Calculated properties

AlBN₂ (P3m1), -1.2% equibiaxial strain in (0001)
functional: PW91
remark: doubtful: it includes the strain energy of another functional's geometry
energy relative to the unstrained cell: 4.106 meV/atom

YTaO4 (P-4m2)
functional: r2SCAN
energy of formation: -3.3 eV/atom
expt.: YTaO4 (M' monoclinic, P2/c): formation enthalpy = -2067 kJ/mol (powder, 298 K, oxide melt solution calorimetry with literature oxide enthalpies)

BaMoS₄ (I4₁/a), uniaxial strain ε = -3% along [001]
functional: AM05
remark: doubtful: the result may have an error that comes from the set-up or the analysis
mean electron mass: 1.19 m_e

Mo₂SSe₃, freestanding sheet, +1.6% in-plane biaxial strain
functional: LDA
remark: doubtful
ionization energy: 6.0 eV

PdSn (Pnma), -2% equibiaxial strain in (100)
functional: r2SCAN
density of states within about 0.2 eV of the Fermi level: 0.232 states/eV per atom
mean in-plane stress, positive in tension: -2.156 GPa

LuBiTi2O6 (P4/mmm), at 4 GPa
functional: LDA
change in volume: -1.900 %

Ti5SiN8 (F-43m), +2% biaxial strain in the (001) plane
functional: PBEsol
remark: doubtful: the gap is so narrow that the bands may be inverted
hole mass (harmonic mean over directions): 0.534 m_e

Na₃Sb (Pmm2)
functional: r2SCAN
density of states within about 0.2 eV of the Fermi level: 0.251 states/eV per atom
mean Fermi velocity: 6.919 10⁵ m/s

PbSe, freestanding sheet, +2.4% in-plane biaxial strain
functional: PBEsol
ionization energy: 4.7 eV

Ge₂Sc₂Te₅ (P3̄m1)
functional: r2SCAN
calculated band gap: 0.7 eV

Y3ScO6 (R-3)
functional: TPSS
remark: doubtful: it includes the strain energy of another functional's geometry
energy relative to the P3m1 structure: -96.48 meV/atom

BaCaMn₂O₆ (P4/mmm), +0.5% equibiaxial strain in (001)
functional: PET-OMat-S (machine-learned potential)
remark: not the ground state
volume: 12 Å³/atom

Al₂CuNi (P2/m), -0.5% equibiaxial strain in (001)
functional: PBEsol
volume: 13 Å³/atom

FeMgMo₂O₈ (C2/m)
functional: r2SCAN
net moment: 0.3 μB/atom

CN₇Ti₈ (Cmmm), ε_biax = +3% in the (001) plane, all other strains zero
functional: PBE
density of states within about 0.4 eV of the Fermi level: 0.439 states/eV per atom
energy relative to the unstrained cell: 33.37 meV/atom
mean in-plane stress, positive in tension: 17.17 GPa

4H-SiC (P63mc), +3% uniaxial strain along [0001], other dimensions held
functional: r2SCAN
mean electron mass: 0.34 m_e
expt.: unstrained SiC (4H, P63mc): electron mass = 0.36 m_e (conductivity)

MnO₃P (P4mm), pressurized to 5 GPa
functional: PBEsol
net moment: 0.6 μB/atom

GeHf₅N₈ (R3̄m)
functional: WC
remark: doubtful: it includes the strain energy of another functional's geometry
energy of formation: -1.3 eV/atom

C₂Co₃Fe₃Mg₂ (P4mm)
functional: BLYP
net moment: 0.5 μB/atom

BrFe₂Sb (R3̄m)
functional: r2SCAN
net moment: 1.5 μB/atom

AlB2N3 (R32), at 0.5 GPa
functional: rVV10
volume: 10 Å³/atom

GaIn₄P₅ (Imm2), uniaxial strain ε = -3.6% along [001]
functional: r2SCAN
lattice constant a: 4.159 Å
lattice constant b: 20.83 Å
lattice constant c: 5.606 Å
density: 4.676 g/cm³
mean distance to the nearest neighbour: 2.471 Å
shortest distance from P to its first shell of neighbours: 2.361 Å

GaInSe₂, freestanding sheet, using the InGaS₂ cell parameters
functional: PBEsol
mean distance to the nearest neighbour: 2.518 Å
height between the outermost atoms: 5.251 Å
mean distance from the Se site to its 3 nearest neighbours: 2.518 Å

Si₃Sn (P4̄m2), using the GeSi₃ cell parameters
functional: r2SCAN
lowest optical phonon at the zone centre (negative if imaginary): 68.48 cm⁻¹